Calculated properties

La2Ni2In [P4/mbm], (100) face, thickness t = 3.8 Å by r²SCAN → nearest-neighbor distance averaged over all atoms 2.519 Å, film thickness measured between the outermost atomic centers 3.023 Å, closest atom–atom distance 2.445 Å
ZrTiSi2 [Pmn21], Ta substituting for Ti, 25% Ta by GGA-PBEsol → near-Fermi-level density of states (DOS, window half-width ≈ 0.4 eV) 0.388 states/eV per atom
B2 ScAl [Pm-3m], (110) face, thickness t = 7.1 Å by WC (remark: doubtful: it includes the strain energy of another functional's geometry) → surface energy per unit area 1.50 J m⁻²
Ca4I5Br3 [Cm] by GGA-PBEsol → E_form -1.93 eV per atom
CoNiGeSi [Pmn21], (010) face, thickness t = 10.7 Å by GGA-PBE → surface energy per unit area 2.05 J m⁻²
InGaN2 [I-42d] by GGA-PBEsol → computed maximum gap around the Fermi energy 0.420 eV, computed E_LUMO − E_HOMO 0.420 eV [observed: In0.5Ga0.5N (alloy, wurtzite, P63mc): band gap = 1.75 eV (film, 295 K, optical absorption)]
RuIr [P-3m1], (10-11) face, thickness t = 9.1 Å by GGA-PBE → near-Fermi-level density of states (DOS, window half-width ≈ 0.2 eV) 1.255 states/eV per atom
NbPSe [Immm], (001) surface, 6.2 Å film by r²SCAN → surface energy per unit area 1.13 J m⁻²
YCoO3 [R-3c] by GGA-PBEsol → computed minimum direct band gap 0.280 eV
Pb4Hf2ZrNbO12 [I4/mmm] by TPSS (remark: doubtful: it includes the strain energy of another functional's geometry) → ΔE_mix vs. P4/mmm Pb2HfNbO6 and P4/mmm Pb2HfZrO6 4.399 meV/atom
zinc-blende FeN [F-43m], (110) surface, 7.5 Å film by GGA-PBE → nearest-neighbor distance averaged over all atoms 1.791 Å, film thickness measured between the outermost atomic centers 6.111 Å, closest atom–atom distance 1.750 Å
Ga3Al3As4P2 [P1] by GGA-PBEsol → empirical Vickers hardness estimate 6.594 GPa, isotropic aggregate VP 5.705 km/s, isotropic aggregate VS 3.256 km/s, elastic Debye temperature θD 385.1 K
AgCuBr2 [R3m] by PET-MAD-S 1.6 (machine-learned potential) → cell volume per atom 25.9 A^3/atom
W3Ge2Si4 [C2/m], (010) surface, 9.2 Å film by GGA-PBE (remark: doubtful: it includes the strain energy of another functional's geometry) → surface energy per unit area 2.00 J m⁻²
galena (PbS), (110) face, thickness t = 10.6 Å by WC (remark: doubtful: it includes the strain energy of another functional's geometry) → surface energy per unit area 0.65 J m⁻²
hexagonal close-packed Zn, (10-10) face, thickness t = 11.4 Å by PBE+D3 → near-Fermi-level density of states (DOS, window half-width ≈ 0.4 eV) 0.278 states/eV per atom